LDA gives tetragonal FeMgO₂ [P4/mmm, No. 123] an average DOS within approximately ±0.2 eV of the Fermi level of 0.463 states/eV per atom, a mean Fermi velocity ⟨vF⟩ of 3.793 10⁵ m/s, a spin polarization near the Fermi level of -58.87 % and a largest local spin magnetic moment μ_spin of 2.314 μ_B. PBEsol gives hexagonal C₂NbTl [P6₃mc, No. 186] a volume per atom of 16.2 Å^3/atom. r²SCAN predicts that rhombohedral CoNiSi₄ [R3̄m, No. 166] (biaxially strained by -2% in the (0001) plane) has an average DOS within approximately ±0.2 eV of the Fermi level of 0.164 states/eV per atom, an E(ε) − E(0) of 13.54 meV/atom and an average in-plane normal stress (+ tensile, − compressive) of -8.641 GPa. r²SCAN predicts that orthorhombic HILi₂O [Pnma, No. 62] has a volume per atom of 19.1 Å^3/atom. When it is measured, the volume is 19.12 Å³/atom (diffraction). PBEsol predicts that cubic ordered Ba₀.₅Sr₀.₅RuO₃ [Fm3̄m, No. 225] has an E_f of -1.88 eV/atom. SevenNet-l3i5 (machine-learned potential) predicts that CdZnS2 [P-4m2] (-1% biaxial strain in the (110) plane) has an E(ε) − E(0) of 0.851 meV/atom and an average in-plane normal stress (+ tensile, − compressive) of -0.596 GPa. MS2 predicts that B8 magnesium telluride has a B0 of 52 GPa. PBE gives orthorhombic ordered Mg₀.₇₅Hg₀.₂₅O [Cmmm, No. 65] a calculated band-gap energy of 0.66 eV.